As measured, BaFCl (P4/nmm) at ambient pressure has a C11 of 71.9 GPa (sound velocities), a C12 of 28.2 GPa (sound velocities), a C13 of 31.9 GPa (sound velocities) and a C33 of 65.6 GPa (sound velocities). PbFCl-type BaFCl (3 GPa) was studied in PET-OMAD-S (machine-learned potential), where its Hill shear modulus equals 22.08 GPa, its Young's modulus (Voigt–Reuss–Hill average) equals 59.02 GPa, its elastic stiffness coefficient c11 equals 89.09 GPa, its elastic stiffness coefficient c12 equals 40.83 GPa, its elastic stiffness coefficient c13 equals 49.69 GPa and its elastic stiffness coefficient c33 equals 83.72 GPa.

cubic ordered Na₀.₂₅Li₀.₇₅F (Pm-3m) was studied in DFT-PBEsol, where its Hill shear modulus equals 44.86 GPa, its Young's modulus (Voigt–Reuss–Hill average) equals 109.6 GPa, its highest zone-center phonon frequency of the computed cell equals 478.5 cm-1, its energy of mixing ΔE_mix (reference states: LiF and NaF, both in space group Fm-3m) equals 72.72 meV/atom, its Poisson's ratio (Voigt–Reuss–Hill average) equals 0.221 and its polycrystalline longitudinal sound velocity equals 6.884 km s⁻¹.

In experiments on ZnO (P63mc), the Young's modulus is 122 GPa (single crystal). In experiments on ZnO (hexagonal, P63mc), the shear modulus is 45 GPa (293 K, polycrystal average from single-crystal data). orthorhombic ZnO (Cmc2₁) was studied in PET-OMAD-S (machine-learned potential), where its Hill shear modulus equals 38.39 GPa, its Young's modulus (Voigt–Reuss–Hill average) equals 105.7 GPa, its elastic stiffness coefficient c11 equals 196.5 GPa, its elastic stiffness coefficient c12 equals 123.3 GPa, its elastic stiffness coefficient c13 equals 106.6 GPa and its elastic stiffness coefficient c33 equals 217.3 GPa.

Within DFT-PBEsol, cubic ordered CaTe₀.₂₅Se₀.₇₅ (Pm-3m) is found to have a Hill shear modulus of 31.72 GPa, a Young's modulus (Voigt–Reuss–Hill average) of 78.09 GPa, a highest zone-center phonon frequency of the computed cell of 235.8 cm-1, an energy of mixing ΔE_mix (reference states: CaSe and CaTe, both in space group Fm-3m) of 36.55 meV/atom, a Poisson's ratio (Voigt–Reuss–Hill average) of 0.231 and a polycrystalline longitudinal sound velocity of 4.726 km s⁻¹.

monoclinic BaGaSiH (Cm) was studied in DFT-PBEsol, where its Hill shear modulus equals 42.27 GPa, its Young's modulus (Voigt–Reuss–Hill average) equals 100.2 GPa, its Poisson's ratio (Voigt–Reuss–Hill average) equals 0.185, its polycrystalline longitudinal sound velocity equals 4.709 km s⁻¹, its polycrystalline transverse sound velocity equals 2.928 km s⁻¹ and its Debye temperature from elastic constants equals 354.7 K.

trigonal TiTaN (P3m1) was studied in PET-OMat-S (machine-learned potential), where its Hill shear modulus equals 102.2 GPa, its Young's modulus (Voigt–Reuss–Hill average) equals 265.5 GPa, its elastic stiffness coefficient c11 equals 404.8 GPa, its elastic stiffness coefficient c12 equals 134.3 GPa, its elastic stiffness coefficient c13 equals 124.2 GPa and its elastic stiffness coefficient c33 equals 410.9 GPa.

Measurements on Ge (Fd-3m) find a Young's modulus of 131.6 GPa (isotropic aggregate from single-crystal data). Measurements on unstrained Ge (Fd-3m) find a shear modulus of 53 GPa, a Poisson's ratio of 0.207 (isotropic average of measured elastic constants) and a longitudinal speed of sound of 5.41 km/s. Within DFT-PBEsol, α-Ge (biaxial ε∥ = +0.75%, (001) plane) is found to have a Hill shear modulus of 47.37 GPa, a Young's modulus (Voigt–Reuss–Hill average) of 114.4 GPa, a strain-induced change in total energy of 0.880 meV/atom, an average in-plane stress (tensile positive) of 0.900 GPa, a Poisson's ratio (Voigt–Reuss–Hill average) of 0.207 and a polycrystalline longitudinal sound velocity of 4.948 km s⁻¹.

FeSi-type PdGa was studied in PET-OMAD-S (machine-learned potential), where its Hill shear modulus equals 50.45 GPa, its Young's modulus (Voigt–Reuss–Hill average) equals 135.4 GPa, its elastic stiffness coefficient c11 equals 215.3 GPa, its elastic stiffness coefficient c12 equals 106.1 GPa, its elastic stiffness coefficient c44 equals 47.87 GPa and its Poisson's ratio (Voigt–Reuss–Hill average) equals 0.342.